Simulation summary

crystal; space group; case; functional; remark; result; measured
Fe2PtAu3Ir2 intermetallic; Pmmm; under biaxial strain of -0.8% in the (010) plane; PBEsol; -; "density of states within about 0.2 eV of the Fermi energy 1.013 states/eV per atom; spin polarisation in the vicinity of the Fermi level -48.90 %; maximum local spin moment 3.143 Bohr magnetons; E_strained − E_unstrained 1.590 meV/atom; avg. in-plane stress (+ = tension) -2.091 GPa"; -
PbMg4SSe4; R3m; at the lattice parameters of PbCd4SSe4; r2SCAN; -; "average nearest-neighbor distance ⟨dNN⟩ 2.837 angstrom; ⟨d⟩ from the Mg site to its 6 NNs 2.815 angstrom"; -
Ba3Nb2TiO9; P-3m1; at 5 GPa; PET-OMAD-S (machine-learned potential); -; volume per atom 12.9 Å³ per atom; -
rock-salt NbC; Fm-3m; -0.8% biaxial strain in the (110) plane; PBEsol; -; volume per atom 10.9 Å³ per atom; unstrained NbC (Fm-3m): volume 11.16 Å³/atom (diffraction)
hafnium titanium cobalt germanide (HfTiCo2Ge4); P4mm; -; HSE06; -; "elastic modulus C33 218.4 GPa; elastic modulus C44 100.5 GPa; Poisson's ratio (Voigt–Reuss–Hill average) 0.235; longitudinal wave velocity of the polycrystalline aggregate 5.492 km/s; transverse elastic wave velocity in the polycrystal 3.231 km/s; Debye temperature ΘD from the average sound velocity 433.6 K"; -
B2 cobalt monosilicide; -; -1.6% [001] uniaxial strain; PBEsol; -; volume per atom 10.4 Å³ per atom; -
Pb2NiO3F; P4/nmm; -; LDA; -; maximum local spin moment 0.000 Bohr magnetons; -
Sb2AsTe; R-3m; -; PET-OMat-S (machine-learned potential); -; incompressibility 65 GPa; -
MoSnTe4; Cmc21; on the lattice of ZrSnTe4; r²SCAN+rVV10; -; "density of states within about 0.4 eV of the Fermi energy 0.393 states/eV per atom; spin polarisation in the vicinity of the Fermi level 3.51 %; maximum local spin moment 1.208 Bohr magnetons"; -
LaCoSiP; P4/nmm; -; PET-OMat-S (machine-learned potential); without LO-TO splitting; top zone-centre optical mode 446 1/cm; -
sodium vanadium telluride (Na3VTe4); P-43m; -; HSE06; -; "calculated Eg^dir 2.136 eV; direction-averaged hole mass mh (harmonic mean) 2.263 m0"; -
Mn2Ga3 intermetallic; P-3m1; under biaxial strain of -2.4% in the (0001) plane; LDA; -; net magnetization 0.53 μB per atom; -
MgSn2Zn3O6; P4mm; -; HSE06; doubtful: it includes the strain energy of another functional's geometry; E_form -1.37 eV per atom; -
C4H4As8; P21/c; at a pressure of 16 GPa; LDA; -; calculated energy band gap 0.00 eV; -
TiPt3Au2 intermetallic; Cmmm; -; PET-OMat-S (machine-learned potential); -; "GH 68.31 GPa; Hill Young's modulus EH 183.4 GPa; Poisson's ratio (Voigt–Reuss–Hill average) 0.343; longitudinal wave velocity of the polycrystalline aggregate 4.025 km/s; transverse elastic wave velocity in the polycrystal 1.970 km/s; Debye temperature ΘD from the average sound velocity 260.6 K"; -
LaCr12 intermetallic; I4/mmm; -; HSE06; -; calculated energy band gap 0.00 eV; -
AuNa2AsS4; Pmn21; -; r2SCAN; -; me* 0.68 m0; -
SiF4 (silicon(IV) fluoride); C2/c; +2% equibiaxial strain in (001), other strain components zero; vdW-DF-C09; -; me* 0.66 m0; -
Ta3Cu5 intermetallic; Cmmm; -; LDA; doubtful: it includes the strain energy of another functional's geometry; E_form 0.20 eV per atom; -
ZrSe3 (zirconium triselenide); Cmcm; at a pressure of 1 GPa; r²SCAN+D3(BJ); -; volume per atom 23.7 Å³ per atom; ZrSe3 (P21/m) at ambient pressure: volume 23.89 Å³/atom (diffraction)
HfTaIr6; Fm-3m; -; r2SCAN; -; density of states within about 0.2 eV of the Fermi energy 0.479 states/eV per atom; -
Cd5ZnS3Se3; P3m1; -1.5% biaxial strain in the (10-10) plane; r2SCAN; -; me* 0.13 m0; -
MgLaPt2Al2 intermetallic; P-3m1; -; LAK; -; density of states within about 0.2 eV of the Fermi energy 0.512 states/eV per atom; -
TiMoPt4Ag2 intermetallic; P-4m2; -; r2SCAN; -; "ρ_calc 14.95 g/cm^3; average nearest-neighbor distance ⟨dNN⟩ 2.796 angstrom; a 3.959 angstrom; c 8.077 angstrom; ⟨d⟩ from the Pt site to its 12 NNs 2.818 angstrom"; -